According to SevenNet-l3i5 (machine-learned potential), Al4NP2As (Pmm2) has a θD from the mean sound velocity of 467.3 K.
At the vdW-DF2 level, PbO2 (plumbic oxide) (Fm-3m) (P = 3 GPa) shows a volume per atom of 13.9 Å^3/atom. When PbO2 (P42/mnm) at ambient pressure is measured, the volume is 13.88 Å³/atom (diffraction).
According to HSE06, CuFeS2 (I-4) (+3% uniaxial strain along [001]) has a largest local spin magnetic moment μ_spin of 3.615 μ_B. In the lab, unstrained CuFeS2 (chalcopyrite, tetragonal, I-42d) shows an ordered moment of 3.85 μB (for Fe, powder neutron diffraction).
At the r2SCAN level, Sr2TeSeV4O16 (C2/m) (+1.5% uniaxial strain along [100], other dimensions held) shows a total energy per atom referenced to zero strain of 0.552 meV/atom and a uniaxial stress (tension positive) of 1.150 GPa.
At the revPBE0 level, TlKMg2Cs2Te4 (Cm) ([100], [010] shear strain component = +4.5%) shows a calculated Eg of 3.11 eV.
At the PET-OMat-S (machine-learned potential) level, SnBa5 (P4/mmm) (in the Ba5Ga lattice) shows a Hill shear modulus of 7.57 GPa, a Young's modulus (Voigt–Reuss–Hill average) of 18.63 GPa, a C11 of 26.74 GPa, a C12 of 3.42 GPa, a C13 of 7.49 GPa and a C33 of 15.13 GPa.
At the r2SCAN level, AuCu3 (I4/mmm) (+3% uniaxial strain along [001]) shows a cell parameter a of 3.698 Å, a lattice parameter c of 7.693 Å, a volumetric mass density of 12.24 g/cm3, a mean NN distance of 2.615 Å, a min. Cu–1NN distance of 2.615 Å and a first-shell Cu bond distance (max.) of 2.668 Å.
According to HSE06, Nb2V2O7 (C2/m) has a largest local spin magnetic moment μ_spin of 2.615 μ_B.
According to PET-MAD-S 1.6 (machine-learned potential), Tl6Zr (Fm-3m) has a volume per atom of 27.7 Å^3/atom.
At the HSE06 level, RuTiHf2O8 (C2/m) shows a largest local spin magnetic moment μ_spin of 1.614 μ_B.
According to PBEsol, SnMnTl4F12 (R-3m) (P = 2 GPa) has a largest local spin magnetic moment μ_spin of 2.655 μ_B.
At the rev-vdW-DF2 level, SbTeSe4 (C2/c) ((001) biaxial strain, ε = +1.5%) shows a volume per atom of 27.2 Å^3/atom.
At the DD-r2SCANH level, C4H6O2S2 (P-1) (P = 4.5 GPa) shows a calculated Eg of 4.85 eV.
According to r2SCAN, In4SbSe3 (I4/mmm) (+1% biaxial strain in the (001) plane) has an εzz (z normal to the (001) plane) of -0.683 %.
According to MACE-MPA-0 (machine-learned potential), Ni2Y7TeSe (Imm2) (+1% [001] uniaxial strain, lateral dimensions fixed) has a total energy per atom referenced to zero strain of 0.661 meV/atom and a uniaxial stress (tension positive) of 0.820 GPa.
At the BLYP+D3(BJ) level, BaP2O4H4 (Ccce) (+0.5% uniaxial strain along [001]) (remark: doubtful: it relaxed to a cell whose proportions differ from the given one's by over 8%) shows a volume per atom of 12.3 Å^3/atom. As measured, unstrained BaP2O4H4 (Ccce) has a volume of 13.64 Å³/atom (296 K, diffraction).
According to HSE06+D3, CH3N3O2S (P-1) (+3% [001] uniaxial strain) has a calculated Eg of 5.83 eV.
According to HSE06, InAcOTe2 (P4/nmm) has a volume per atom of 28.1 Å^3/atom.
According to r2SCAN, SnPb4Se3Te2 (R-3m) has a calculated Eg of 0.59 eV.
At the r2SCANh level, Bi2S3 (bismuth sulphide) (R-3c) shows a volume per atom of 27.7 Å^3/atom. When Bi2S3 (Pnma) is measured, the volume is 25.36 Å³/atom (diffraction).
At the WC level, AgCu7 (P-6m2) shows a N(E) within ~0.2 eV of EF of 0.323 states/eV per atom.
At the CAM-B3LYP level, AgKO2 (C2/m) shows a calculated Eg of 5.66 eV.
According to SevenNet-l3i5+D3(BJ) (machine-learned potential), Gd2Si2O7 (gadolinium disilicate) (C2/m) has a Hill shear modulus of 50.63 GPa, a Young's modulus (Voigt–Reuss–Hill average) of 134.9 GPa, a VRH Poisson's ratio of 0.333, a longitudinal wave speed cL in a polycrystal of 6.125 km/s, an isotropic aggregate VS of 3.067 km/s and a θD from the mean sound velocity of 429.8 K.
At the r2SCAN level, Co7Al2Ru3 (P3m1) shows a volumetric mass density of 8.845 g/cm3, a mean NN distance of 2.493 Å, a cell parameter a of 2.630 Å, a lattice parameter c of 24.12 Å and a mean bond length between the Al site and its 12 nearest neighbours of 2.576 Å.
According to PBEsol+SOC, ScGdSi (I4/mmm) has a N(E) within ~0.2 eV of EF of 0.863 states/eV per atom, a largest local spin magnetic moment μ_spin of 6.947 μ_B and a maximum on-site orbital magnetic moment (absolute value) of 0.027 μ_B.
At the SCAN level, Zn2SSe (Cm) shows a calculated Eg of 1.96 eV.
At the PBEsol level, Zn6HgCdTe8 (Cm) (-1.5% [010] uniaxial strain) shows an electron effective mass of 0.06 m₀.
According to r2SCAN, Pb4La5 (C2/m) has a volume per atom of 34.3 Å^3/atom.
At the r2SCAN level, N3Cl (chlorine azide) (Cmc21) (P = 4 GPa) shows a harmonic average of the effective mass of holes over crystal directions of 5.400 m₀.
According to r2SCAN+rVV10, FeLuGe2 (Cmcm) ((001) biaxial strain, ε = -4.5%) has a N(E) within ~0.2 eV of EF of 0.774 states/eV per atom, a total energy per atom referenced to zero strain of 21.06 meV/atom and a mean in-plane stress (negative in compression) of -5.162 GPa.
At the r2SCAN level, Ba2PbS3 (P-3m1) (on the lattice of Ba2CaS3) shows a C33 of 83.84 GPa, a C44 of 43.20 GPa, a VRH Poisson's ratio of 0.293, a longitudinal wave speed cL in a polycrystal of 4.205 km/s, an isotropic aggregate VS of 2.274 km/s and a θD from the mean sound velocity of 244.2 K.
According to optB86b-vdW+SOC, C15 Pt2Pu has a calculated Eg of 0.00 eV. When it is measured, the band gap is 0 eV (MgCu2 type, metallic, no gap).